Simulation summary

- double perovskite Ba2MgWO6: DFT-PBEsol conduction-band effective mass 1.06 m0
- Zr3Al in Pm-3m, at 2 GPa: EAM (force field) V/N 21.9 Å³ per atom; vs experiment: Zr3Al (Pm-3m) at ambient pressure: volume 21.18 Å³/atom (diffraction)